Computed values

- ordered In<sub>0.5</sub>Ga<sub>0.5</sub>As (P3m1): DFT-PBE average volume per atom 26.7 Å³ per atom
- In, film, in (001) orientation,, ~9 Å thick: DFT (LDA) DOS within ~0.2 eV of E<sub>F</sub> 0.593 states/eV per atom
- InAl2Sb3 (I-4m2), neutral Sb-on-Al antisite, 30-atom cell: TPSS computed ε(lowest unoccupied) − ε(highest occupied) 0.406 eV
- ordered Sb<sub>2</sub>Se<sub>1.5</sub>Te<sub>1.5</sub> (Pm), free-standing 2D crystal, layer count 1: r2SCAN+D4 CBM effective mass 0.15 mₑ
- FeSeS (Pmn21), (100) surface, 5.2 Å film: DFT-PBEsol (remark: doubtful) average nearest-neighbor distance ⟨d<sub>NN</sub>⟩ 2.121 angstrom, slab thickness between the outermost nuclei 3.541 angstrom, shortest interatomic contact 2.038 angstrom
- BaSrZrTiO<sub>6</sub> (F-43m): PBE0+D3(BJ) computed electronic band gap 4.71 eV
- (11-20)-oriented SnGeSTe surface (R3m), 6.2 Å slab: HSE06@PBE computed electronic band gap 0.75 eV
- HfZrGeSi3N8 (Pm): DFT-PBEsol (remark: doubtful) direction-averaged hole mass m<sub>h</sub> (harmonic mean) 1.411 mₑ
- Li<sub>2</sub>CuO<sub>2</sub> (Immm): MACE-MPA-0 (machine-learned potential) average volume per atom 10.2 Å³ per atom; vs measured: volume 9.80 Å³/atom (diffraction)
- (11-20)-oriented wurtzite ZnS surface, 7.6 Å slab: DFT-PBEsol VBM depth below vacuum 6.21 eV; vs measured: ZnS (phase not stated): ionisation energy 7.5 eV
- InGaSSe (R3m), N<sub>S</sub> (next to 3 In), substitution level 1/8: rev-vdW-DF2 (remark: doubtful: the moment doesn't fit the electron count, so bands are partly filled on this k-mesh) total magnetization of the cell 0.856 μB, maximum atom-resolved spin moment 0.270 μB
- InSe (R3m): PET-MAD-S 1.6+D3(BJ) (machine-learned potential) average volume per atom 29.2 Å³ per atom